Computed values

reidite-type HfSiO4 by BLYP => cell volume per atom 10.2 Å³/atom; vs experiment: HfSiO4 (I41/amd): volume = 10.73 Å³/atom (diffraction)
K2CdSnO4 (No. 82) by DFT-LDA => cell volume per atom 17.1 Å³/atom
LiNi3 (No. 221) by TM => cell volume per atom 10.4 Å³/atom
Cu2IrAg (No. 123) by r2SCAN meta-GGA => cell volume per atom 13.5 Å³/atom